HSE06+D3(BJ) predicts that copper(I) orthovanadate [I-42m] has a calculated band-gap energy of 1.80 eV. As measured, Cu3VO4 (I-42m) has an optical gap of 1.17 eV (roughly, at an unstated temperature, by diffuse reflectance, on a powder).
PBE+D3(BJ) gives GeSSe [P3m1] a B0 of 40 GPa.
GGA-PBE gives PdNi3 [Cmmm] (at p = 16 GPa) a calculated band-gap energy of 0.00 eV.
GGA-PBEsol gives Pb2BiNbO6 [Pmm2] (at 2 GPa) (remark: doubtful) a direction-averaged hole mass mh (harmonic mean) of 1.399 m₀.
GGA-PBE predicts that a two-dimensional crystal of SnPbSe3 (uniaxially strained in-plane by -1.2%, normal to a shortest lattice vector) has an average DOS within approximately ±0.2 eV of the Fermi level of 0.323 states/eV per atom.
GGA-PBEsol predicts that In5N2P2As [I-4m2] (biaxially strained by -2% in the (001) plane) has an elastic strain energy of 5.501 meV per atom and a half-trace of the in-plane stress tensor (compression negative) of -1.950 GPa.
GGA-PBEsol gives lanthanum lutetium oxide [P3m1] (biaxially strained by +1.6% in the (0001) plane) an ε⊥ (normal to the (0001) plane) of -1.848 %.
GGA-PBE predicts that Al8Cu4Sc [I4/mmm] has an average DOS within approximately ±0.4 eV of the Fermi level of 0.297 states/eV per atom.
BLYP gives B-ditantalum pentoxide [C2/c] a V/N of 12.7 A^3/atom. Experiment gives Ta2O5 (Pmmm) a volume of 12.73 Å³/atom (diffraction).
GGA-PBEsol predicts that ReVTa [Imma] has a cell parameter a of 5.029 Å, a unit cell dimension b of 5.146 Å, a cell length c of 7.113 Å, a D_calc of 15.09 g/cm3, a mean nearest-neighbor separation of 2.663 Å and a shortest Re–X distance (X in the first shell) of 2.529 Å.
MACE-MPA-0 (machine-learned potential) predicts that SnCsI2Br [Imma] (ordered variant in Imma) has a ΔHf of -1.20 eV per atom.
r²SCAN gives Sr2HfTiO6 [Amm2] (+2.4% uniaxial strain along [100]) (remark: doubtful) an electron effective mass m* of 1.78 m₀.
r2SCAN+SOC gives 3C-gallium monophosphide a calculated band-gap energy of 1.81 eV. In the lab, it shows a band gap of 2.25 eV (p-type).
WC gives SnAl2HfO6 [P4/mmm] an electron effective mass m* of 0.47 m₀.
PET-OMAD-S (machine-learned potential) gives Nb2CN [P4/mmm] (biaxially strained by +0.5% in the (001) plane) an elastic strain energy of 1.155 meV per atom and a half-trace of the in-plane stress tensor (compression negative) of 3.354 GPa.
r2SCAN+D3(BJ) predicts that SnPtS4 [P3m1] (+1.6% biaxial strain in the (0001) plane) has a static dielectric constant ε0 of 13.5.